DFT results

melilite-type Sr2CoGe2O7 / r2SCAN+U (remark: One compound that might be among its lowest competing phases, Co29Ge13O56 (from the Materials Project, space group R3, with 98 atoms in its primitive cell), went uncalculated, so the energy above the hull may be too low) / energy above the convex hull: 0.0 meV per atom
Zn3Mo2O9 (space group P2_1/m) / r2SCAN / Zn 3d orbital occupancy per atom: 9.9 / zinc 3d band centre (filled states only, valence band top at zero): -4.46 eV / Mo 4d orbital occupancy per atom: 3.4 / molybdenum 4d band centre (filled states only, valence band top at zero): -4.54 eV / O 2p orbital occupancy per atom: 4.9 / oxygen 2p band centre (filled states only, valence band top at zero): -2.98 eV
Pd2AuF8 (space group C2/m) / r2SCAN / bulk modulus B: 42 GPa
Zr3S (space group Cmcm) / r2SCAN / Zr 4d orbital occupancy per atom: 3.2 / occupied Zr 4d band centre relative to EF: -1.78 eV / S 3p orbital occupancy per atom: 4.4 / occupied S 3p band centre relative to EF: -6.01 eV